Ba3AlHO4 (Pnma): theory against experiment

### Volume
| source | value | notes |
|---|---|---|
| DFT (r2SCAN) | 17.27 Å³/atom | calculated |
| r2SCAN+rVV10 | 17.04 Å³/atom | calculated |
| lab | 17.20 Å³/atom | 293 K, diffraction |